DFT-PBE gives AgPb4Se4S4 (#160) an E_form of -0.06 eV/atom.

DFT (r2SCAN) gives marcasite-type RuAs2 (Pnnm) an average volume per atom of 16.9 Å3/atom. When RuAs2 (Pnnm) is measured, the volume is 16.61 Å³/atom (diffraction).